Computed values

Formula & Space group & System & Method & Remark & Result & experiment \\
\hline
Nb$_2$TiSnS$_8$ & No. 2 & - & rVV10 & - & E$_f$ -1.01 eV/atom & - \\
Ni$_5$GaAs & No. 123 & - & optB86b-vdW & - & average volume per atom 12.1 Å³ per atom & - \\
ZnCd$_2$STe$_2$ & No. 21 & - & HSE & - & computed electronic band gap 0.97 eV & - \\
TiRu$_2$ & No. 227 & - & GGA-PBEsol & - & density of electronic states g(E) within roughly 0.2 eV on either side of the Fermi level 1.212 states/eV per atom; shear modulus (VRH average) 72.99 GPa; polycrystalline Young's modulus (Hill) 199.4 GPa; c$_{11}$ 315.1 GPa; c$_{12}$ 213.8 GPa; c$_{44}$ 93.22 GPa & - \\
ordered Si$_{0.5}$Ge$_{0.5}$O$_2$ & No. 1 & at 6 GPa & HSE & - & unit cell dimension a 4.712 Å; cell length b 7.155 Å; c lattice constant 7.200 Å; theoretical density 3.912 g/cc; mean nearest-neighbor separation 1.643 Å; shortest Ge–neighbor distance in the first coordination shell 1.719 Å & - \\
Au$_2$Ag$_8$InSb & No. 12 & - & GGA-PBEsol & without LO-TO splitting & highest-frequency Γ mode without LO–TO splitting 163 cm^-1 & - \\
Ba$_3$MoO$_6$ & No. 12 & biaxially strained by +2% in the (010) plane & GGA-PBEsol & without LO-TO splitting & highest-frequency Γ mode without LO–TO splitting 735 cm^-1 & - \\
VNb$_2$W$_3$ & No. 123 & - & PET-MAD-S 1.6 (machine-learned potential) & - & incompressibility 184 GPa & - \\
Hf$_2$ZrSe$_2$Te$_4$ & No. 156 & uniaxially strained by +1.6% along [11-20], zero transverse strain & rVV10 & without LO-TO splitting & highest-frequency Γ mode without LO–TO splitting 218 cm^-1 & - \\
MnMoS4 & P2/m & - & r²SCAN & doubtful: it includes the strain energy of another functional's geometry & mixing enthalpy with respect to R-3m MnS$_2$ and R-3m MoS$_2$ 56.37 meV per atom & - \\
K2RbSc3Te6 & Cm & - & r²SCAN & doubtful & effective mass of electrons 0.75 m0 & - \\
TiNbRuAl$_5$ & No. 123 & - & r²SCAN & - & E$_f$ -0.39 eV/atom & - \\
Ta$_7$Mo & No. 65 & -2.4% biaxial (010) strain at constant perpendicular cell length & GGA-PBEsol & - & frequency of the lowest Γ-point optical mode (negative values denote imaginary frequencies) 105.3 cm^-1 & - \\
CsCaP & No. 129 & biaxially strained by +1% in the (001) plane & r2SCAN+D4 & - & ε(0) 11.7 & - \\
ZrHfCN & No. 119 & - & HSE & - & density of electronic states g(E) within roughly 0.2 eV on either side of the Fermi level 0.177 states/eV per atom & - \\
MgMn3Se3Te & P3m1 & - & HSE & not the ground state & net magnetic moment μ 1.88 Bohr magnetons per atom & - \\
hexagonal CrSi$_2$ & - & -3% biaxial (0001) strain at constant perpendicular cell length & HSE & without LO-TO splitting & highest-frequency Γ mode without LO–TO splitting 551 cm^-1 & unstrained CrSi2 (P6422): highest zone-centre phonon = 456 cm⁻¹ (single crystal, 295 K, circularly polarised Raman) \\
PdPt$_3$S$_8$ & No. 164 & - & DFT-LDA & doubtful: it includes the strain energy of another functional's geometry & E$_f$ -0.49 eV/atom & - \\
NaLi$_2$AuI$_4$ & No. 121 & - & r²SCAN & doubtful & directional harmonic mean hole mass ⟨1/m$_h$*⟩⁻¹ 1.212 m0 & - \\
Ti2Ru4NiAl3 & P4mm & - & r²SCAN & - & average volume per atom 13.5 Å³ per atom & - \\
OsGa & No. 221 & in the unit cell of FeGa & HSE & - & density of electronic states g(E) within roughly 0.2 eV on either side of the Fermi level 0.628 states/eV per atom; average Fermi velocity 7.132 10⁵ m/s & - \\
Cd$_5$BeS$_4$Se$_2$ & No. 25 & - & r²SCAN & - & E$_f$ -0.81 eV/atom & - \\
LiTiNO & No. 187 & - & GGA-PBEsol & - & directional harmonic mean hole mass ⟨1/m$_h$*⟩⁻¹ 1.128 m0; shear modulus (VRH average) 72.58 GPa; polycrystalline Young's modulus (Hill) 192.6 GPa; c$_{11}$ 251.2 GPa; c$_{12}$ 201.9 GPa & - \\
Mg$_4$GeTe$_3$S$_2$ & No. 8 & in the unit cell of Mg$_4$GeSe$_3$S$_2$ & LAK & - & computed direct band gap 0.660 eV & - \\